compound & symmetry & system & expt. & theory & computed E$_{g}$^dir [eV] \\
\hline
diamond (C) & - & - & smallest direct gap = 7.3 eV (diamond, 298 K) & WC & 5.600 \\
antifluorite Na$_{2}$Se & #225 & biaxially strained by +2% in the (001) plane & - & GW (G0W0@PBE) & 3.548 \\
AlBN$_{2}$ & #160 & uniaxial [0001] strain of +1% & - & DFT-r2SCAN & 4.577 \\
BeO & #136 & - & BeO (wurtzite, P63mc): band gap = 10.5 eV (approximate value) & DFT-PBEsol & 7.087 \\
GaBr3 & R-3c & - & - & HSE06@PBE & 1.595 \\
RbO3I & R3m & - & optical gap = 4.0 eV (at an unstated temperature) & HSE06@PBE & 3.843 \\
FeSi-type RuSi & P213 & - & band gap = 0.26 eV (electrical transport) & DFT-r2SCAN & 0.396 \\
KNa$_{2}$Sb & #225 & at p = 3 GPa & KNa2Sb (cubic, Fm-3m): band gap = 1.0 eV (p-type photocathode) & DFT-PBEsol & 1.279 \\